strontium gold nitride (Sr2AuN) (R-3m, #166), (11-20) slab, film 5.7 angstroms in thickness / hybrid DFT (HSE06) / conduction band minimum below the vacuum level 2.69 eV
Ta-In compound Ta3In (Pm-3n, #223), Mg_In, site fraction 1/8 / r²SCAN+SOC / mean density of states in a window of roughly ±0.4 eV centred on EF 1.179 states/eV per atom
lanthanum gold arsenide (LaAuAs) (P63/mmc, #194), (11-20) slab, film 4.4 angstroms in thickness / vdW-DF / workfunction 3.53 eV
W-Pt-Ni compound WPt2Ni2 (C2/m, #12) / DFT (PBEsol) / mean density of states in a window of roughly ±0.2 eV centred on EF 0.775 states/eV per atom
Fe-Ga compound Fe7Ga3 (P-1, #2), Sn_Ga (next to 12 Fe), site fraction 1/9 / DFT (PBEsol) / lattice parameter a 3.654 angstrom / lattice parameter b 5.131 angstrom / lattice constant c 6.800 angstrom / ⟨d⟩ from the doped site to its 12 NNs 2.619 angstrom / change in average atomic volume 1.802 %
Ag5Te2Se (C2/c), (110) surface, 8.7 Å film / hybrid DFT (HSE06) / conduction band minimum below the vacuum level 5.40 eV
scandium bismuth ruthenium oxide (ScBiRu2O6) (R3, #146), Hf_Sc, site fraction 1/4 / BLYP (remark: doubtful: the average over energy may be far from the value at the Fermi level itself, and can even change the other way) / mean density of states in a window of roughly ±0.4 eV centred on EF 0.595 states/eV per atom
yttrium bismuth telluride (Y3BiTe2) (C2/m, #12) / DFT (r2SCAN) / V/N 30.1 A^3/atom
Cu-Zn-In compound Cu14ZnIn (P4/mmm, #123) / r²SCAN+SOC / mean density of states in a window of roughly ±0.4 eV centred on EF 0.286 states/eV per atom
NdRu2Ge2 (I4/mmm) / DFT (r2SCAN) / ΔEf -0.73 eV atom⁻¹
1T-SiTe2 (P-3m1, #164) / LDA (VWN) (remark: doubtful) / mean density of states in a window of roughly ±0.4 eV centred on EF 0.438 states/eV per atom
Co3Pd (Pm-3m), (111) surface, 4.1 Å film / DFT (r2SCAN) / net magnetization 1.55 μB/atom
calcium titanium fluoride (CaTiF6) (Fm-3m, #225) / DFT (PBEsol) / V/N 17.4 A^3/atom [experiment: CaTiF6 (R-3m): volume 16.99 Å³/atom (diffraction)]
Lu2SnTe (I-42d) / MACE-MPA-0 (machine-learned potential) / highest Gamma-point phonon wavenumber of the calculated cell 143.4 cm⁻¹
FeCo2PdB4 (P-1) / hybrid DFT (HSE06) / calculated band gap 0.00 eV
Mg-Zr-Rh compound MgZrRh (P4/nmm, #129), (100) slab, film 16.2 angstroms in thickness / hybrid DFT (HSE06) / workfunction 3.89 eV
cobalt aluminum silicide (Co2AlSi) (P4/mmm, #123) / DFT (r2SCAN) / V/N 10.8 A^3/atom
Pt-Pd-Cu compound Pt2PdCu3 (P4/mmm, #123), (110) slab, film 7.7 angstroms in thickness / hybrid DFT (HSE06) / workfunction 5.14 eV
alpha-quartz SiO2, Be_Si, site fraction 1/9 / B3PW91 / calculated widest gap in the density of states around EF 4.911 eV / calculated HOMO-LUMO energy gap ΔEHL 2.503 eV / total spin magnetic moment of the cell 2 Bohr magnetons / maximum atom-resolved spin moment 0.428 Bohr magnetons [experiment: undoped SiO2 (quartz, P3121): band gap 9.0 eV (approximate)]
potassium vanadium chloride (KVCl6) (F-43m, #216), W_V, site fraction 1/4 / PBEsol+U / total spin magnetic moment of the cell 1.003 Bohr magnetons / maximum atom-resolved spin moment 0.449 Bohr magnetons
magnesium mercury zinc telluride (Mg2HgZn2Te5) (Imm2, #44) / SOGGA (remark: doubtful) / average high-frequency dielectric constant 8.605 / directionally averaged long-wavelength refractive index 2.933
rubidium arsenide (Rb3As2) (C2/c, #15), Ba_Rb (10-fold site), site fraction 1/18 / DFT (r2SCAN) / mean density of states in a window of roughly ±0.4 eV centred on EF 0.796 states/eV per atom
indium gallium aluminum antimonide (In4GaAl3Sb8) (Fmm2, #42), neutral In_Al (site 1 of 2), relative to the pure elements, supercell of 32 atoms / TM (remark: doubtful: it includes the strain energy of another functional's geometry) / defect formation energy -0.03 eV
TiBiO4 (Cmcm) / DFT (PBEsol) / V/N 13.2 A^3/atom